Computed values

SCAN0 run on MgHg2Se2Te [Imm2, #44] finished: volume = 29.7 Å³/atom
PET-MAD-S 1.6 (machine-learned potential) run on TaNb5V4 intermetallic [Amm2, #38] finished: volume = 16.4 Å³/atom
r²SCAN-L run on Ti2PtPdGa2 intermetallic [P-6m2, #187], at 8 gigapascals finished: volume = 14.6 Å³/atom
AM05 run on InAlP2 [R3m] finished: volume = 22.9 Å³/atom
hybrid DFT (HSE06) run on AgIr2Sn2 intermetallic [P-3m1, #164] finished: volume = 18.9 Å³/atom
hybrid DFT (HSE06) run on LuZrZnCd [I4/mmm] finished: volume = 21.6 Å³/atom
PET-OMAD-S (machine-learned potential) run on titanium zirconium tin carbide TiZrSnC [P-6m2, #187] finished: volume = 16.0 Å³/atom
GFN1-xTB (tight binding) run on InAl3P3As [Pmm2], at 1.5 GPa finished: volume = 22.2 Å³/atom
MACE-MPA-0 (machine-learned potential) run on TiCoRhCu intermetallic [F-43m, #216] finished: volume = 13.1 Å³/atom
DFT (LDA) run on CaYRh2 intermetallic [P4/mmm, #123] finished: volume = 18.7 Å³/atom
r²SCAN+D3(BJ) run on SbNS2F6 [C2/m], at 3 GPa finished: volume = 14.5 Å³/atom
r²SCAN+D3(BJ) run on lithium triniobate [C2/c, #15] finished: volume = 11.3 Å³/atom [lab value: LiNb3O8 (P21/c): volume 11.39 Å³/atom (diffraction)]
rMS-RPBEl run on barium magnesium oxide BaMg2O3 [Immm, #71], at 2 gigapascals finished: volume = 13.4 Å³/atom
r²SCAN+D3(BJ) run on ZrP2O6F2 [P-3m1, #164], biaxially strained by +3% in the (0001) plane (remark: doubtful) finished: volume = 13.5 Å³/atom
AM05 run on Mg5ZnS3Se3 [R3] finished: volume = 23.9 Å³/atom
DFT (LDA) run on MoCo intermetallic [P4/mmm, #123], biaxially strained by +2% in the (001) plane finished: volume = 12.5 Å³/atom